Simulation summary

HSE06+D3 predicts that WMo3Se2S6 (space group R3m) has a volume of 17 Å³/atom.

r²SCAN+U gives triclinic Fe3WO6 (space group P1, no. 1) a volume of 11 Å³/atom.

In experiments on Rb3CuO2 (P21/c), the volume is 23.79 Å³/atom (diffraction). r²SCAN+U gives monoclinic Rb3CuO2 (space group P21/c, no. 14) a volume of 24 Å³/atom.

r2SCAN gives L12 Cu3Al (space group Pm-3m) a volume of 12 Å³/atom.